Calculated properties

Ta₂TiSb (No. 40) / N12-SX / computed bandgap energy: 0.00 eV
GaAl3As3Sb (P3m1), -2.4% biaxial strain in the (0001) plane / r²SCAN / computed bandgap energy: 0.63 eV
bismuth niobate (No. 36), uniaxial [010] strain of +0.75% / PBEsol / computed bandgap energy: 2.30 eV [measured: unstrained BiNbO4 (phase not stated): band gap 2.6 eV]
Ga₂Co₂LaB (No. 123) / HSE06 / computed bandgap energy: 0.00 eV
MgNb2Si2 (P4/mbm) / optB88-vdW / computed bandgap energy: 0.00 eV
W₃Hf (No. 123), lattice fixed to that of HfNb₃ / PBEsol+SOC / computed bandgap energy: 0.00 eV
Sr2TiPtO6 (I4/m) / PBEsol / computed bandgap energy: 1.02 eV
SnNiPtLa (No. 160) / PBEsol / computed bandgap energy: 0.00 eV
Zr4B2TeSe (P-6m2) / HSE06 / computed bandgap energy: 0.00 eV
TaSc₃O₇ (No. 20) / PBEsol / computed bandgap energy: 3.44 eV
ZrTiN2 (Pmmn) / HSE06 / computed bandgap energy: 0.00 eV
GaMg₂Zr (No. 139) / r2SCAN+D3(BJ)-ATM / computed bandgap energy: 0.00 eV
In₂Mg₂Se₅ (No. 164) / r2SCAN+D4 / computed bandgap energy: 1.09 eV
ordered V₂Ir₃Al₀.₅In₀.₅ (No. 139) / HISS / computed bandgap energy: 0.00 eV
Sn₂Cu₂Eu (No. 12), lattice fixed to that of CaCu₂Sn₂ / MGGAC / computed bandgap energy: 0.00 eV
Au₂Ta (No. 191) / sX-LDA / computed bandgap energy: 0.00 eV
RuTa (No. 129) / LDA / computed bandgap energy: 0.00 eV
hexagonal zinc telluride (No. 186), uniaxial [11-20] strain of -1.5% / HSE06 / computed bandgap energy: 2.21 eV [measured: ZnTe (P63mc): band gap 2.3 eV (nanostructure, micro-photoluminescence of single nanowires at room temperature)]
VInSe₂ (No. 187), applied [0001]–[1-100] shear of +0.75% / LDA / computed bandgap energy: 0.00 eV
ordered Zr₂Sn₀.₂₅Ge₀.₇₅ (No. 107) / PBEsol / computed bandgap energy: 0.00 eV
Ga₂InAsSb₂ (No. 119) / PBE0-1/3 / computed bandgap energy: 1.36 eV
ZrNbSn (I4/mmm), +3% biaxial strain in the (110) plane, other dimensions held / LDA / computed bandgap energy: 0.00 eV
AuPdCa (No. 74) / PBEsol / computed bandgap energy: 0.00 eV
ordered PdNi₂Zn₀.₅Cd₂.₅ (No. 139) / rev-vdW-DF2 / computed bandgap energy: 0.00 eV